Computed values

Compound & Symmetry & Method & Cell volume per atom [Å3/atom] & experiment \\
\hline
Mn2AlCoC4 & C2 & DFT (PBEsol) & 10.2 & - \\
CsCuBr3 & I4/mmm & r2SCAN meta-GGA & 31.0 & CsCuBr3 (C2221): volume 30.98 Å³/atom (diffraction) \\
YRuO$_3$ & Pnma & r2SCAN meta-GGA & 11.4 & - \\
La$_2$Ir$_6$Zn & P-3m1 & DFT (PBEsol) & 18.0 & - \\
MgAg$_2$SiS$_4$ & I-42m & MACE-MPA-0+D3(BJ) (machine-learned potential) & 21.4 & - \\
In$_2$Te$_3$ & P-3m1 & r2SCAN+D3(BJ) & 31.5 & In2Te3 (F-43m): volume 35.18 Å³/atom (diffraction) \\
MgZrO3 & I4/mcm & rigid-ion Morse (force field) & 12.9 & - \\
Y$_2$TeS & P6$_3$/mmc & r2SCAN meta-GGA & 24.9 & - \\